Simulation summary

Ag2AlBSe4 in I-4 by r2SCAN+rVV10 → ΔH$_{f}$ -0.41 eV atom⁻¹
orthorhombic Ba$_{2}$YCu$_{2}$CoO$_{7}$ in Pmmm, No. 47 by r²SCAN → ΔH$_{f}$ -2.15 eV atom⁻¹
VMn2Ge3 in Cmmm by r²SCAN → rigidity modulus 71 GPa, elastic modulus 168 GPa
(1 0 1) tetragonal BaPd$_{2}$O$_{4}$ surface in I4$_{1}$/a, No. 88 by r²SCAN → surface formation energy 1.07 J/m²
tetragonal Zr$_{6}$CN$_{2}$ in P4$_{2}$/mnm, No. 136 by r²SCAN → density 6.58 g cm⁻³, energy above the lowest-energy combination of other phases 19 meV per atom, cohesive energy E$_{c}$ 6.86 eV atom⁻¹, electronic density of states at the Fermi level N(E$_{F}$) 0.48 per eV per atom
Tl$_{2}$Ru$_{2}$O$_{7}$ pyrochlore by r²SCAN → ΔH$_{f}$ -1.04 eV atom⁻¹
Bi3Te4 in R-3m by vdW-DF-cx → ΔH$_{f}$ -0.16 eV atom⁻¹
Ag5Zn4 in I4/mmm by phonons alone in r2SCAN, at 300 K → electronic mean free path ℓ at T = 300 K from r²SCAN, with any spin–orbit coupling correction included 14.5 nm, intrinsic (phonon-limited) resistivity ρ$_{e}$-ph at T = 300 K (r²SCAN plus SOC correction, if any) 6.29 μΩ cm
rhombohedral ZnCrTi(PO$_{4}$)$_{3}$ in R3c, No. 161 by r2SCAN+U → ΔH$_{f}$ -2.56 eV atom⁻¹
orthorhombic Sr$_{2}$Ga$_{2}$S$_{5}$ in Pbca, No. 61 by r2SCAN+rVV10 → V/N 23.1 Å3/atom [experiment: volume 23.40 Å³/atom (diffraction)]
inverse perovskite Er$_{3}$InN by r²SCAN → incompressibility 100 GPa
(1 1 0) C15b Laves phase CaMgNi$_{4}$ surface by r²SCAN → WF 3.55 eV
orthorhombic LiSr$_{3}$Tl in Pmmn, No. 59 by Meep, on r2SCAN → wire-grid extinction ratio (ER) at λ = 248 nm 7.8 dB, TM transmittance of the wire-grid polarizer at 248 nm 31 %
rhombohedral Fe$_{6}$Ga in R$\bar{3}$m, No. 166 by PBEsol → mean current spin polarization ⟨P⟩ (e-ph scattering only) 55 %, highest spin polarisation of the phonon-limited conductivity along any direction 58 %, magnitude of the mean spin polarization P of the phonon-limited conductivity 55 %, e-ph-limited resistivity at 300 K, minimised over current direction 25.78 μΩ cm
tetragonal CaTiO$_{3}$ perovskite by HSE06 → theoretical E$_{gap}$ 3.84 eV [experiment: CaTiO3 (Pnma): band gap 3.6 eV (approximate)]
rhombohedral Sc$_{3}$AlO$_{6}$ in R$\bar{3}$, No. 148 by the Bethe-Salpeter equation for an X-ray absorption spectrum (on r2SCAN's bands) → Bethe–Salpeter O 1s photoabsorption cross section at the lowest-energy peak 1.60 Mb